First-principles data

DFT-PBEsol run on lithium manganese chloride (Li₂MnCl₄) in I4̄2m, uud state finished: largest spin moment on one atom = 4.331 μB, energy relative to the parallel start = -0.906 meV per Mn atom
DFT (r2SCAN) run on LaNiO₆Br in P312, uud state finished: largest spin moment on one atom = 1.645 μB, energy relative to the parallel start = -5.498 meV per Ni atom
hybrid DFT (HSE06) run on indium magnesium titanium chloride (InMgTiCl₆) in P312, in the InCdTiCl₆ lattice finished: largest spin moment on one atom = 0.897 μB
HISS run on CsKUBr6 in F-43m finished: largest spin moment on one atom = 1.938 μB
LAK run on barium iron niobium oxide (Ba₂FeNbO₆) in Fm3̄m finished: largest spin moment on one atom = 4.160 μB
MGGAC run on cesium scandium manganese iodide (CsScMnI₆) in P312, +1.5% (0001) biaxial strain finished: largest spin moment on one atom = 4.529 μB
r²SCANh run on SrMnBi2 in I-4m2, at 6 GPa finished: largest spin moment on one atom = 4.335 μB [expt.: SrMnBi2 (I4/mmm) at ambient pressure: ordered moment = 3.75 μB (single crystal, for Mn, 10 K, single-crystal neutron diffraction)]
hybrid DFT (HSE06) run on Cr₂TiTe₂Se₂ in Cm, -1.5% strain applied along the [100] axis finished: largest spin moment on one atom = 3.511 μB